Calculated properties

DFT-r2SCAN predicts that palladium monogermanide (PdGe) (P213, No. 198) (P = 5 GPa) has a mean density of states in a window of roughly ±0.2 eV centred on EF of 0.306 states/eV per atom. BEEF-vdW predicts that NiV5 (P2/m, No. 10) has a volume of 13 Å^3/atom. AM05 gives AlNiCrTi (F-43m, No. 216) (-2.4% strain applied along the [001] axis) a net magnetic moment μ of 0.3 Bohr magnetons per atom. As measured, CeC2 (I4/mmm) has a volume of 16.21 Å³/atom (diffraction). HISS gives CeC2 (I4/mmm) a volume of 14 Å^3/atom. DFT-PBEsol gives Ga2Al4P3Sb3 (P-4m2) a lowest q = 0 optical phonon frequency ν_opt (minus sign if imaginary) of 47.63 cm^-1, a mean phonon thermal conductivity κph at a temperature of 300 K of 19.99 W m-1 K-1, a κph(300 K) perpendicular to the c axis of 23.93 W m-1 K-1, a lattice contribution to the c-axis thermal conductivity at 300 K of 12.09 W m-1 K-1 and an average lattice thermal conductivity of the isotopically pure crystal at 300 K of 20.43 W m-1 K-1. PBEsol+SOC gives YLuAl6 (P-6m2) a calculated energy gap of 0.0 eV. HISS predicts that BaSiF6 (Fm-3m) (+4.5% biaxial strain in the (001) plane, other dimensions held) has a calculated energy gap of 9.7 eV. rigid-ion Morse (force field) predicts that SnSc2O5 (Cmc21, No. 36) has a bulk elastic modulus of 153 GPa. LAK predicts that Ta2WTi3 (Amm2) (remark: doubtful: it includes the strain energy of another functional's geometry) has a ΔEf of 0.1 eV/atom. DFT-HSE06 gives AgNa3Cl3Br (Pm-3m, No. 221) a calculated energy gap of 3.3 eV. DFT-PBEsol predicts that PtPdRb4H4 (Cmmm, No. 65) has a calculated smallest direct gap of 1.000 eV. DFT-HSE06 predicts that SnIn2Se5 (P1, No. 1) has a calculated energy gap of 1.8 eV. DFT-PBEsol gives ZnPd3In2 (P4/mmm, No. 123) (at the lattice parameters of Mg2Pd3Zn) a basal-plane ρe-ph at 300 K of 8.898 μΩ cm, a c-axis ρe-ph at 300 K of 7.973 μΩ cm, a λ of 0.383 and an electron mean free path at 300 K of 14.29 nm. DFT-PBEsol predicts that IrAgCuGa (F-43m) has a ΔEf of -0.1 eV/atom. As measured, unstrained BaTa2O6 (tetragonal, P4/mbm) has a band gap of 3.8 eV. DD-r2SCANH predicts that barium metatantalate (BaTa2O6) (P-31m, No. 162) (+1.6% (0001) biaxial strain) has a calculated smallest direct gap of 6.776 eV. PET-OMat-S+D3(BJ) (machine-learned potential) gives β-cristobalite SiO2 (I-42d) (+4.5% shear strain between [110] and [001]) a ΔE vs. the undeformed cell of 2.957 meV/atom and a τ of 1.279 GPa. DFT (LDA) gives ordered Hf0.5Zr1.5Zn (P4mm, No. 99) a mean density of states in a window of roughly ±0.2 eV centred on EF of 1.049 states/eV per atom. DFT (LDA) predicts that Sc2CuAgS4 (I-42m, No. 121) has a calculated smallest direct gap of 1.407 eV. DFT-PBEsol predicts that Pd2TaHf3Sb6 (Fmm2, No. 42) has a bulk elastic modulus of 121 GPa. DFT (LDA) gives Co2RhTi3 (P4/mmm, No. 123) a mean density of states in a window of roughly ±0.4 eV centred on EF of 1.257 states/eV per atom. HSE06+D3(BJ) predicts that 1T-silicon ditelluride (P-3m1, No. 164) (+1% strain applied along the [11-20] axis) has a ⟨vF⟩ of 5.513 10⁵ m/s, a ΔE vs. the undeformed cell of 0.094 meV/atom and a longitudinal stress in uniaxial tension (+) or compression (−) of 0.405 GPa. PET-OMat-S (machine-learned potential) predicts that Al5AgNbTi (P4/mmm, No. 123) has a ΔEf of -0.2 eV/atom. PET-OMat-S+D3(BJ) (machine-learned potential) predicts that K2SiH6 (P-3m1) has a volume of 12 Å^3/atom. SOGGA gives Na2ScO6Cl (R-3) a ΔEf of -1.1 eV/atom.